DFT results

cubic silicon diarsenide by r2SCAN+D3 => V/N 18.1 Å³/atom [measured: volume = 18.21 Å³/atom (diffraction)]
cobalt monophosphide in No. 62 by BEEF-vdW => V/N 11.5 Å³/atom [measured: volume = 11.66 Å³/atom (diffraction)]
hP12-WB2 in P63/mmc by r2SCANh => V/N 9.1 Å³/atom [measured: volume = 8.91 Å³/atom (diffraction)]
Ba2TbNbO6 in No. 87 by PBE0 => V/N 15.1 Å³/atom [measured: volume = 15.19 Å³/atom (diffraction)]
ilmenite cobalt metatitanate by revPBE+D3 (remark: D3 may have made this false) => V/N 10.3 Å³/atom [measured: volume = 10.31 Å³/atom (diffraction)]
MgTe2O5 in No. 60 by LDA => V/N 13.8 Å³/atom [measured: volume = 14.44 Å³/atom (295 K, diffraction)]
cesium hydroxide in No. 36 by r2SCAN => V/N 18.5 Å³/atom
KZn4(BO3)3 in No. 13 by SCAN => V/N 12.5 Å³/atom [measured: volume = 12.70 Å³/atom (diffraction)]
tetragonal potassium azide in No. 140 by r2SCAN0 => V/N 16.2 Å³/atom [measured: volume = 16.62 Å³/atom (diffraction)]
Li2In2GeSe6 in Cc by optB88-vdW => V/N 26.4 Å³/atom [measured: volume = 25.68 Å³/atom (296 K, diffraction)]
Hf5Sn3 in No. 193 by PBE0 => V/N 21.8 Å³/atom [measured: volume = 21.79 Å³/atom (diffraction)]
sodium metaborate in No. 167 by optB88-vdW => V/N 10.8 Å³/atom [measured: volume = 11.08 Å³/atom (diffraction)]
Heusler Co2TiSn by B3LYP => V/N 14.5 Å³/atom [measured: volume = 13.91 Å³/atom (diffraction)]
α-beryllium chloride by B3LYP (remark: it relaxed far from the starting structure) => V/N 65.2 Å³/atom [measured: volume = 22.58 Å³/atom (diffraction)]
skutterudite cobalt triantimonide by r2SCAN => V/N 23.2 Å³/atom [measured: volume = 23.05 Å³/atom (diffraction)]
Rb2CuVS4 in No. 70 by r2SCAN => V/N 26.9 Å³/atom [measured: volume = 26.55 Å³/atom (293 K, diffraction)]
UN in Fm-3m by PBE => V/N 14.4 Å³/atom [measured: volume = 14.62 Å³/atom (diffraction)]
hexagonal chromium monohydride in No. 194 by revPBE+D3 => V/N 6.4 Å³/atom
CsCuZrS3 in No. 63 by HSE06+D3 => V/N 22.6 Å³/atom
rock-salt lead(II) telluride by PBE => V/N 35.4 Å³/atom [measured: volume = 33.73 Å³/atom (diffraction)]
half-Heusler titanium cobalt antimonide by optB86b-vdW => V/N 16.7 Å³/atom
Ba3Er2P4S16 in No. 60 by optB88-vdW => V/N 24.7 Å³/atom [measured: volume = 24.56 Å³/atom (293 K, diffraction)]
CdSb-type zinc monoarsenide by LDA => V/N 18.4 Å³/atom [measured: volume = 19.49 Å³/atom (300 K, diffraction)]
cubic Laves phase ZrCo2 by r2SCAN => V/N 14.0 Å³/atom [measured: volume = 13.89 Å³/atom (diffraction)]
zinc-blende ZnSe by r2SCAN-L => V/N 22.9 Å³/atom [measured: volume = 22.76 Å³/atom (diffraction)]
HfAu2 in No. 139 by MACE-MPA-0 (a learned potential that was trained on PBE), at its own relaxed structure and not DFT's => V/N 18.7 Å³/atom
Tl2TeI6 in P21/c by r2SCAN0 => V/N 42.3 Å³/atom [measured: volume = 40.12 Å³/atom (diffraction)]
strontium lithium nitridoaluminate in No. 2 by HSE06+D3 => V/N 11.0 Å³/atom
BaAg2SnS4 in No. 23 by HSEsol => V/N 24.4 Å³/atom [measured: volume = 24.78 Å³/atom (diffraction)]
CsGeB3O7 in Pna21 by revPBE => V/N 15.6 Å³/atom [measured: volume = 13.69 Å³/atom (293 K, diffraction)]
CrF2 in P21/c by optB88-vdW => V/N 13.2 Å³/atom [measured: volume = 12.96 Å³/atom (diffraction)]
rhombohedral potassium iodate by PBEsol => V/N 17.2 Å³/atom [measured: KIO3 (P1): volume = 17.76 Å³/atom (diffraction)]